{"compound": "L12 Fe3Pd", "space_group": "Pm-3m, No. 221", "method": "revPBE", "net magnetization [μB per atom]": 2.1}
{"compound": "Ta5Ge3", "space_group": "P63/mcm, No. 193", "method": "DFT (PBEsol)", "V/N [Å³/atom]": 16}
{"compound": "W3MoSe2Te6", "space_group": "Pm, No. 6", "system": "+0.5% biaxial strain in the (001) plane", "method": "optB88-vdW", "electronic density of states near the Fermi level (within about 0.4 eV) [states/eV per atom]": 0.293}
{"compound": "KLaCr2O6", "space_group": "P4/mmm, No. 123", "system": "at 2 GPa", "method": "DFT (PBE)", "cell length a [angstrom]": 3.868, "c-axis length [angstrom]": 7.538, "theoretical density [g/cm3]": 5.566, "average distance from each atom to its closest neighbor [angstrom]": 2.052, "minimum first-shell coordination distance d_min of O [angstrom]": 1.818, "first-shell O bond distance (max.) [angstrom]": 1.951}
{"compound": "ZrPtSi2", "space_group": "Pmn21, No. 31", "system": "-2.4% biaxial strain in the (010) plane", "method": "DFT (PBE)", "electronic density of states near the Fermi level (within about 0.2 eV) [states/eV per atom]": 0.248, "strain energy [meV atom⁻¹]": 13.60, "average of the two in-plane principal stresses (tension taken as positive) [GPa]": -5.763}
{"compound": "ScInCd2Al2O8", "space_group": "Pm", "system": "at 3 GPa", "method": "DFT (PBE)", "cell length a [angstrom]": 5.752, "b-axis length [angstrom]": 3.309, "c-axis length [angstrom]": 9.164, "theoretical density [g/cm3]": 5.524, "average distance from each atom to its closest neighbor [angstrom]": 1.989}
{"compound": "HfZrTiN3", "space_group": "P3m1, No. 156", "system": "-1% uniaxial strain along [0001]", "method": "DFT (PBE)", "electronic density of states near the Fermi level (within about 0.2 eV) [states/eV per atom]": 0.350, "strain energy [meV atom⁻¹]": 1.067, "uniaxial stress (+ tensile, − compressive) [GPa]": -3.228}
{"compound": "α-cristobalite silica", "space_group": "P41212, No. 92", "system": "+1.5% biaxial strain in the (001) plane, other dimensions held", "method": "DFT (PBEsol)", "average distance from each atom to its closest neighbor [angstrom]": 1.620, "minimum first-shell coordination distance d_min of Si [angstrom]": 1.620, "first-shell Si bond distance (max.) [angstrom]": 1.620}
{"compound": "Hg2PCl", "space_group": "P3m1, No. 156", "method": "DFT (PBE)", "remark": "doubtful: it includes the strain energy of another functional's geometry", "heat of formation [eV/atom]": -0.2}
{"compound": "Ru2FeV", "space_group": "Fm-3m, No. 225", "system": "on the lattice of Ru2FeSn", "method": "DFT (PBEsol)", "bulk elastic modulus [GPa]": 147}
{"compound": "Sb2SSeTe", "system": "two-dimensional crystal, +1.5% biaxial strain in its plane", "method": "DFT (PBE)", "strain energy [meV atom⁻¹]": 3.344, "mean in-plane 2D stress (positive = tensile) [N/m]": 1.229}
{"compound": "NbNF", "space_group": "Cmmm", "method": "DFT (PBEsol)", "V/N [Å³/atom]": 13}
{"compound": "CrPtSe4", "space_group": "P2/m", "method": "rev-vdW-DF2", "V/N [Å³/atom]": 20}
{"compound": "NaYbTe2", "space_group": "R-3m, No. 166", "method": "DFT (PBEsol)", "V/N [Å³/atom]": 30}
{"compound": "HfMo2N3", "space_group": "P-3m1, No. 164", "method": "MACE-MPA-0 (machine-learned potential)", "elastic tensor component C44 [GPa]": 145.0, "ν_H": 0.299, "longitudinal sound velocity v_l (polycrystalline) [km/s]": 6.844, "v_t (polycrystal) [km/s]": 3.661, "Debye temperature (elastic) [K]": 551.0}
{"compound": "TiCuAl2", "space_group": "R3m, No. 160", "method": "EAM (force field)", "elastic tensor component C44 [GPa]": 27.41, "ν_H": 0.333, "longitudinal sound velocity v_l (polycrystalline) [km/s]": 5.372, "v_t (polycrystal) [km/s]": 2.685, "Debye temperature (elastic) [K]": 356.5}
{"compound": "fcc rhodium", "method": "DFT (PBEsol)", "electronic density of states near the Fermi level (within about 0.2 eV) [states/eV per atom]": 1.216, "Fermi velocity averaged over the Fermi surface [10⁵ m/s]": 6.418}
{"compound": "TiSnN2", "space_group": "R-3m, No. 166", "system": "at 7.5 GPa", "method": "r2SCAN+rVV10", "electronic density of states near the Fermi level (within about 0.2 eV) [states/eV per atom]": 0.160, "Fermi velocity averaged over the Fermi surface [10⁵ m/s]": 2.807}
{"compound": "Ga2AlAs3", "space_group": "P-4m2", "system": "+3% biaxial strain in the (110) plane", "method": "DFT (PBEsol)", "hole effective mass m_h* harmonically averaged over directions [mₑ]": 0.074, "average of the two in-plane principal stresses (tension taken as positive) [GPa]": 3.000}
{"compound": "K4AgAuP2", "space_group": "C2/m, No. 12", "system": "C2/m order with 33% unlike pairs", "method": "DFT (PBE)", "calculated energy gap [eV]": 1.0}
{"compound": "Cs2AgSbBr6", "space_group": "I4/mmm", "method": "PET-MAD-S 1.6 (machine-learned potential)", "V/N [Å³/atom]": 35}
{"compound": "TlNaCl2", "space_group": "R-3m", "system": "on the lattice of KNaCl2", "method": "PET-OMAD-S (machine-learned potential)", "softest optical mode frequency at q = 0 (negative if unstable) [cm-1]": 62.94}
{"compound": "CsCl-type LiAu", "space_group": "Pm-3m", "method": "DFT (r2SCAN)", "electronic density of states near the Fermi level (within about 0.2 eV) [states/eV per atom]": 0.222, "Fermi velocity averaged over the Fermi surface [10⁵ m/s]": 11.82}
{"compound": "MgY2GeS6", "space_group": "P-6m2, No. 187", "method": "DFT (PBE)", "heat of formation [eV/atom]": -1.2}
{"compound": "In3GaO6", "space_group": "R3", "method": "MACE-MPA-0 (machine-learned potential)", "V/N [Å³/atom]": 12}
{"compound": "W4TiN5", "space_group": "I4/m, No. 87", "system": "at 3 GPa", "method": "vdW-DF2", "electronic density of states near the Fermi level (within about 0.2 eV) [states/eV per atom]": 0.514}
{"compound": "In6As5N", "space_group": "P31m, No. 157", "system": "+2.4% biaxial strain in the (0001) plane, other dimensions held", "method": "rSCAN", "calculated energy gap [eV]": 0.0}
{"compound": "KInClBr", "space_group": "P4mm, No. 99", "method": "HSE06@PBE", "calculated energy gap [eV]": 3.3}
{"compound": "In3GaP2As2", "space_group": "Cm, No. 8", "system": "+1.6% biaxial strain in the (010) plane", "method": "WC", "strain energy [meV atom⁻¹]": 4.918, "average of the two in-plane principal stresses (tension taken as positive) [GPa]": 1.897}
{"compound": "MgAlCH", "space_group": "P4/mmm, No. 123", "system": "+0.75% uniaxial strain along [110]", "method": "SevenNet-0 (machine-learned potential)", "remark": "doubtful: it relaxed to a cell whose proportions differ from the given one's by over 8%", "strain energy [meV atom⁻¹]": 0.479, "uniaxial stress (+ tensile, − compressive) [GPa]": 2.117}
{"compound": "Pb2FeNbO6", "space_group": "Pmm2, No. 25", "system": "spins alternating (100) planes", "method": "HSEsol", "largest local magnetic moment (spin contribution) [Bohr magnetons]": 4.136, "observed": "PbFe0.5Nb0.5O3 (alloy, rhombohedral perovskite, R3): ordered moment = 0.8 μB (polycrystal, for Fe, 77 K, neutron diffraction)"}
{"compound": "CaCu5-type SrCu5", "system": "-3% biaxial strain in the (0001) plane", "method": "DFT (PBEsol)", "cell length a [angstrom]": 5.026, "c-axis length [angstrom]": 4.073, "theoretical density [g/cm3]": 7.554, "average distance from each atom to its closest neighbor [angstrom]": 2.567, "minimum first-shell coordination distance d_min of Sr [angstrom]": 2.902, "first-shell Sr bond distance (max.) [angstrom]": 3.235, "observed": "unstrained SrCu5 (P6/mmm): a = 5.261, c = 4.058 Å (diffraction)"}